We ran vdW-DF-C09 on trigonal Zn2SSe (space group P3m1) and found that its volume is 20.8 Å³ per atom.
We ran PBEsol on monoclinic YLaSi2O7 (space group C2) and found that its volume is 13.6 Å³ per atom.
Measurements on unstrained Zr2CS (P63/mmc) find a volume of 15.12 Å³/atom (diffraction). When zirconium carbosulfide MAX phase (-1.2% (11-20) biaxial strain) is calculated with r2SCAN, the volume is 15.3 Å³ per atom.
We ran PBE+D3(BJ) on orthorhombic W3MoS8 (space group Imm2) and found that its volume is 17.4 Å³ per atom.